DFT results

AlGa2P3 in I-4m2, at 4 GPa
functional: PET-OMat-S (machine-learned potential)
volume: 20 Å³ per atom

Cu4F7Fe in F-43m
functional: r2SCAN
theoretical gap between filled and empty bands at the mesh's k-points, which can be wider than the band gap (0 if under 0.1 eV): 0.60 eV

BrNaSiSr2 in P4mm
functional: PBEsol
density of states within about 0.2 eV of the Fermi level: 0.184 states/eV per atom

ZnGeN2 in P3m1
functional: r2SCAN
remark: doubtful: it includes the strain energy of another functional's geometry
energy relative to the Pna21 structure: 209.8 meV/atom

rock-salt HNa, +1% biaxial strain in the (001) plane
functional: PBEsol
remark: without LO-TO splitting
highest zone-center phonon: 544 cm⁻¹
experimental value: unstrained HNa (Fm-3m): highest zone-centre phonon 500.3 cm⁻¹ (powder, zone-centre TO phonon)

Br3Cl3K2Mo in R3m
functional: PBE
formation energy: -1.3 eV per atom

AsIn3P2 in Cm
functional: LDA
remark: doubtful: the gap is so narrow that the bands may be inverted
electron effective mass: 0.02 electron masses

Bi2Te3 in R-3m
functional: r2SCAN+D4
theoretical band gap: 0.7 eV
experimental value: band gap 0.13 eV (trigonal)

PdSn4 in Ccce, on the lattice of AuSn4
functional: r2SCAN
remark: doubtful
density of states within about 0.2 eV of the Fermi level: 0.416 states/eV per atom

CrTaS4 in Cmmm, -1.5% uniaxial strain along [010]
functional: PBEsol
longest distance from Cr to its first shell of neighbours: 2.332 Å
mean transverse strain: 0.262 %

NaSb2 in Fd-3m
functional: PBEsol
remark: doubtful
formation energy: -0.1 eV per atom

WP in Fm-3m
functional: PBEsol
density of states within about 0.2 eV of the Fermi level: 1.005 states/eV per atom
energy relative to the WC type structure: 830.1 meV/atom